DFT results

Compound; Symmetry; System; Theory; Remark; Result; measured
tetragonal FeCo2Mg4; I4/mmm; fixed FeCo2Al4 cell; DFT (PBEsol); -; "density of states N(E) averaged over approximately EF ± 0.2 eV 0.988 states/eV per atom; near-EF spin polarization -74.62 %; max. atomic spin moment ms 1.659 Bohr magnetons"; -
InGaAsP; Cc; -; DFT (r2SCAN); -; E_form -0.43 eV per atom; -
monoclinic Sr2InSbO6; C2/m; -; optB88-vdW; -; calculated direct gap Eg,dir 1.458 eV; Sr2InSbO6 (P21/c): band gap 4.2 eV (powder, diffuse reflectance)
LiNbO3-type ZnSnO3; R3c; -; PET-OMAD-S+D3(BJ) (machine-learned potential); -; "average lattice thermal conductivity at 300 K 7.299 W m-1 K-1; κL perpendicular to c at 300 K 7.093 W m-1 K-1; phonon thermal conductivity along the c-axis at 300 K 7.710 W m-1 K-1; average lattice thermal conductivity of the isotopically pure crystal at 300 K 7.394 W m-1 K-1"; -
monoclinic YScAl2N4; P2/m; -; PET-MAD-S 1.6 (machine-learned potential); -; frequency of the lowest Γ-point optical mode (negative values denote imaginary frequencies) 139.4 cm⁻¹; -
orthorhombic Cd2ZnSeTe2; C222; -; optB88-vdW; -; calculated energy band gap 0.00 eV; -
tetragonal BaLaN; P4/nmm; -; BLYP; -; V/N 33.6 Å^3/atom; -
trigonal In5GaAs3P3; P3m1; -; DFT (PBEsol); without LO-TO splitting; ω_max(Γ) 325 cm⁻¹; -
monoclinic ordered EuS0.25Te0.75; C2/m; -; DFT (PBEsol); -; E_form -1.82 eV per atom; -
CsAlS2; C2/c; +2.4% uniaxial strain along [010]; DFT (PBEsol); without LO-TO splitting; ω_max(Γ) 517 cm⁻¹; -
monoclinic YCuSe2; C2/m; -; DD-r2SCANH; -; calculated energy band gap 2.10 eV; -
TlFeB2O6; R-3; -; hybrid DFT (HSE06); "not the ground state; without LO-TO splitting"; ω_max(Γ) 1240 cm⁻¹; -
cubic Co4Ti3Al; Im-3m; fixed Co4Ti3Fe cell; r2SCAN+rVV10; -; calculated energy band gap 0.00 eV; -
normal spinel MgAl2O4; -; -2.4% biaxial (111) strain at constant perpendicular cell length; MS-B86bl; -; "ΔE vs. the undeformed cell 17.90 meV per atom; mean in-plane stress σ∥ (positive = tensile) -12.51 GPa"; -
cubic K2TaRuO6; Fm-3m; -; DFT (PBEsol); -; "density of states N(E) averaged over approximately EF ± 0.2 eV 0.441 states/eV per atom; near-EF spin polarization 22.92 %; max. atomic spin moment ms 0.729 Bohr magnetons"; -
hexagonal ScZrN; P-6m2; under biaxial strain of +1.5% in the (11-20) plane; AM05; -; "density of states N(E) averaged over approximately EF ± 0.2 eV 0.381 states/eV per atom; ΔE vs. the undeformed cell 5.491 meV per atom; mean in-plane stress σ∥ (positive = tensile) 3.917 GPa"; -